Calculated properties

Within DFT (r2SCAN), 4H-GeC (-1.5% uniaxial strain along [0001]) is found to have a calculated Eg of 2.4 eV.
Within DFT-PBEsol, BaInVF6 (P312) is found to have a highest spin moment of any atom of 1.839 μB.
Within SevenNet-l3i5 (machine-learned potential), Nb2Pd4InGa (Pmmm) (remark: without LO-TO splitting) is found to have a top zone-centre optical mode of 206 cm^-1.
C6HF5O (Cc) (-1% uniaxial strain along [100]) was studied in PET-OMat-S+D3(BJ) (machine-learned potential), where its cell volume per atom equals 12 A^3/atom. As measured, unstrained C6HF5O (Cc) has a volume of 12.02 Å³/atom (292 K, diffraction).
Within DFT (r2SCAN), Ni12AlP3 (P4/mmm) (+1.6% biaxial strain in the (100) plane, other dimensions held) is found to have an average nearest-neighbor distance of 2.423 Å, a minimum distance from Ni to its nearest neighbors of 2.364 Å and a distance from nickel to the furthest atom in its first coordination sphere of 2.569 Å.
Within DFT (r2SCAN), In4PAsSb2 (Amm2) (at 1 GPa) is found to have an a of 4.413 Å, a unit-cell parameter b of 8.826 Å, a unit cell dimension c of 12.50 Å, a mass density of 5.517 g/cm³, an average nearest-neighbor distance of 2.654 Å and an avg. NN distance at the In site (4 neighbors) of 2.706 Å.
Co2Ni2CuRu2 (Pm) was studied in DFT (r2SCAN), where its a equals 4.474 Å, its unit-cell parameter b equals 2.558 Å, its unit cell dimension c equals 14.61 Å, its mass density equals 9.994 g/cm³, its average nearest-neighbor distance equals 2.500 Å and its conventional unit cell angle β equals 95.22 degrees.
Within MS2, Y2Ga2Ge2N (I4/mmm) is found to have a calculated Eg of 0.0 eV.